Computed values

DFT-r2SCAN run on cubic Bi4 Ce3 Pt3 (space group I-43d, cubic), no spin finished: calculated E_g = 0.29 eV; vs experiment: Bi4 Ce3 Pt3 (cubic Y3Au3Sb4 type, I-43d): band gap = 0.01 eV (small hybridization gap, from transport, activation-type resistivity)
G0W0 with spin-orbit coupling run on monoclinic Bi1 O9 Ta3 (space group P21/m, monoclinic) finished: calculated E_g = 4.42 eV
DD-RSH-CAM run on trigonal Ca1 Mg2 N2 (space group P-3m1, trigonal) finished: calculated E_g = 3.68 eV; vs experiment: band gap = 3.2 eV (trigonal P-3m1, powder, 300 K, diffuse reflectance)
r2SCAN0 run on calcium ferrite-type MgAl2O4 (space group Pnma, orthorhombic) finished: calculated E_g = 8.76 eV
r2SCAN+U run on monoclinic Ba2 Ca1 Co1 F14 Nb2 (space group C2/c, monoclinic) finished: calculated E_g = 0.89 eV
DFT-HSE06 run on hexagonal As1 O4 Tl3 (space group P63, hexagonal) finished: calculated E_g = 3.38 eV
HSE06+D3 run on SiS2 (space group Fdd2) finished: calculated E_g = 4.22 eV
r2SCAN+rVV10 run on hexagonal La1 Se4 Y3 (space group P63/mmc, hexagonal) finished: calculated E_g = 0.00 eV
DFT-r2SCAN run on monoclinic Cu1 Sb3 Sn2 (space group Cc, monoclinic) finished: calculated E_g = 0.00 eV
DFT-HSE06 run on rhombohedral I1 La1 Se1 (space group R-3m, rhombohedral) finished: calculated E_g = 3.34 eV
DFT-r2SCAN run on trigonal Mg3Bi2 (remark: without spin-orbit coupling) finished: calculated E_g = 0.26 eV; vs experiment: Mg3Bi2 (amorphous): optical gap = 0.26 eV (film, 85 K, as deposited, unannealed, optical absorption)
DFT-HSE06 run on cubic As4 Se8 Si1 (space group F-43m, cubic) finished: calculated E_g = 1.03 eV
r2SCAN+rVV10 run on tetragonal Cu2 La4 O1 (space group I4/mmm, tetragonal) finished: calculated E_g = 0.00 eV
r2SCAN0 run on langasite-type Sr3Al3NbSi2O14 finished: calculated E_g = 6.93 eV
DD-RSH-CAM run on Be2PN3 (space group Cmc21) finished: calculated E_g = 7.32 eV
G0W0 with spin-orbit coupling run on BaIn2P2 (space group P63/mmc) finished: calculated E_g = 0.85 eV
r2SCAN+rVV10 run on triclinic K4 O8 P2 Pd1 (space group P-1, triclinic) finished: calculated E_g = 2.43 eV
DFT-HSE06 run on tetragonal Hg1 K2 Se2 (space group I4/mmm, tetragonal) finished: calculated E_g = 2.49 eV
DFT-r2SCAN run on orthorhombic Cu2 Ge1 Te3 (space group Imm2, orthorhombic) finished: calculated E_g = 0.00 eV
DFT-r2SCAN run on hexagonal In1 La1 Pd2 (space group P63/mmc, hexagonal) finished: calculated E_g = 0.00 eV
DFT-HSE06 run on MgHfO3 (space group R3c) finished: calculated E_g = 6.92 eV
DFT-r2SCAN run on hexagonal Ge1 N2 Sc3 (space group P63/mmc, hexagonal) finished: calculated E_g = 0.00 eV
DFT-r2SCAN run on rhombohedral Ge4 Pd3 (space group R-3m, rhombohedral) finished: calculated E_g = 0.00 eV
DFT-HSE06 run on triclinic O13 Sc2 Zr5 (space group P1, triclinic) finished: calculated E_g = 5.51 eV
DFT-r2SCAN run on tetragonal Al1 As1 O4 (space group I-4, tetragonal) finished: calculated E_g = 5.30 eV
DFT-HSE06 run on HfTiO4 (space group P21212) finished: calculated E_g = 4.38 eV; vs experiment: HfTiO4 (orthorhombic, Pbcn): optical gap = 3.42 eV (film, annealed, indirect allowed transition, XPS Hf:Ti 0.38:0.62, optical absorption)
DFT-HSE06 run on hexagonal F1 La1 Se1 (space group P63/mmc, hexagonal) finished: calculated E_g = 2.62 eV; vs experiment: band gap = 2.81 eV (powder, diffuse reflectance)
DFT-r2SCAN run on cubic Lu1 Nd3 (space group Pm-3m, cubic) (remark: 4f levels left out) finished: calculated E_g = 0.00 eV
DFT-r2SCAN run on cubic SnTe finished: calculated E_g = 0.13 eV; vs experiment: band gap = 0.18 eV
DFT-HSE06 run on triclinic Cu2 Ge1 S3 Te1 Zn1 (space group P1, triclinic) finished: calculated E_g = 1.64 eV
DFT-r2SCAN run on orthorhombic Hf3 Rh4 Si4 (space group Immm, orthorhombic) finished: calculated E_g = 0.00 eV
DFT-HSE06 run on Ga2AlAsTe3 (space group Cm) finished: calculated E_g = 0.77 eV